We ran r²SCAN on Pb4Fe2RuIrSr2 [No. 21] and found that its computed band gap E_g is 0.00 eV.
We ran vdW-DF3-opt1 on SrGeN2O8 [C2/m] and found that its computed band gap E_g is 2.62 eV.
When Al2BP2As [No. 119] ([100] axis strained uniaxially by +1%) is calculated with HSE, the computed band gap E_g is 1.43 eV.
We ran HSE on In2Pd3Au [No. 38] and found that its computed band gap E_g is 0.00 eV.
We ran HSE on Cs3Rb2LiSb2 [R-3m] and found that its computed band gap E_g is 1.40 eV.
When HfAgZn [P4/nmm] is calculated with HSE, the computed band gap E_g is 0.00 eV.
We ran MS-PBEl on BiZn3I3 [No. 6] and found that its computed band gap E_g is 0.45 eV.
When cubic ReO3 ([111] axis strained uniaxially by +0.5%) is calculated with r²SCAN, the computed band gap E_g is 0.00 eV. As measured, unstrained ReO3 (Pm-3m) has a band gap of 0 eV (metallic, no gap).
We ran GGA-PBEsol on ZnBaO2 [No. 63] and found that its computed band gap E_g is 2.28 eV.
We ran HSE on Na2KSbSe3S [No. 8] and found that its computed band gap E_g is 2.25 eV.
When Co3FeMn2Si6 [No. 12] is calculated with HSE, the computed band gap E_g is 0.00 eV.
When Pd2GaNb [No. 22] is calculated with GGA-PBEsol, the computed band gap E_g is 0.00 eV.
We ran r²SCAN0 on Al4NP2As [R3m] (on the lattice of Ga4NP2As) and found that its computed band gap E_g is 1.53 eV.
We ran HSE06+D3(BJ) on 2H-WSe2 ([11-20] axis strained uniaxially by -1.5%) and found that its computed band gap E_g is 1.50 eV. When unstrained WSe2 (2H, P63/mmc) is measured, the band gap is 1.3 eV (time-resolved ARPES).
We ran BLYP+D3 on CuBa4LiC2O10 [No. 121] ([100] axis strained uniaxially by +0.75%) and found that its computed band gap E_g is 1.13 eV.
We ran DFT-LDA on Pt2TiS3Se3 [No. 8] ((001)-plane biaxial strain: -1.5%) and found that its computed band gap E_g is 0.31 eV.
When Nb2VC2 [No. 166] is calculated with HSE03, the computed band gap E_g is 0.00 eV.
When In3AgSb2Te2 [No. 115] is calculated with HISS+SOC, the computed band gap E_g is 0.54 eV.
We ran HSE on In2AlP2As [I-4m2] (+1.6% biaxial strain in the (001) plane) and found that its computed band gap E_g is 1.68 eV.
We ran DSH on ZrSrBaS4 [No. 11] (lattice fixed to that of BaSrTiS4) and found that its computed band gap E_g is 3.89 eV.
When Ti2Ru3Ga [P4/mmm] is calculated with HSE, the computed band gap E_g is 0.00 eV.
We ran HSE on AlCoRu [No. 63] ((001)-plane biaxial strain: -1.6%) and found that its computed band gap E_g is 0.00 eV.
We ran rev-vdW-DF2 on BiTaNa2O6 [No. 146] ((0001)-plane biaxial strain: +0.8%) and found that its computed band gap E_g is 1.09 eV.
We ran LAK on Au3RhHf2 [No. 99] ([110] axis strained uniaxially by -1%) and found that its computed band gap E_g is 0.00 eV.
When Sn2CuSb [No. 166] (lattice fixed to that of AuSn2Sb) is calculated with GGA-PBEsol, the computed band gap E_g is 0.00 eV.
We ran r²SCAN on AlBN2 [P-4m2] (at 5 GPa) and found that its computed band gap E_g is 3.20 eV.
We ran WC on GaV4Ge [No. 123] ((001)-plane biaxial strain: +2%) and found that its computed band gap E_g is 0.00 eV.
We ran HISS on W2Se2STe [No. 8] and found that its computed band gap E_g is 1.00 eV.
When TaCa2O4 [No. 139] (external pressure of 2 GPa) is calculated with HSE12, the computed band gap E_g is 0.00 eV.
We ran HISS+SOC on Ru6WTa [No. 123] and found that its computed band gap E_g is 0.00 eV.
We ran HSE on ordered AlSb0.75P0.25 [No. 215] and found that its computed band gap E_g is 1.46 eV.
We ran HSE on Zr4CN3 [No. 166] (external pressure of 9 GPa) and found that its computed band gap E_g is 0.00 eV.